When CdP4 (P21/c) is calculated with HSEsol, the V/N is 20.0 A^3/atom. In experiments on CdP4 (P21/c), the volume is 20.67 Å³/atom (diffraction).

When A15 Zr3Au (Pm-3n) is calculated with DFT-LDA, the V/N is 19.7 A^3/atom. In the lab, it shows a volume of 20.64 Å³/atom (diffraction).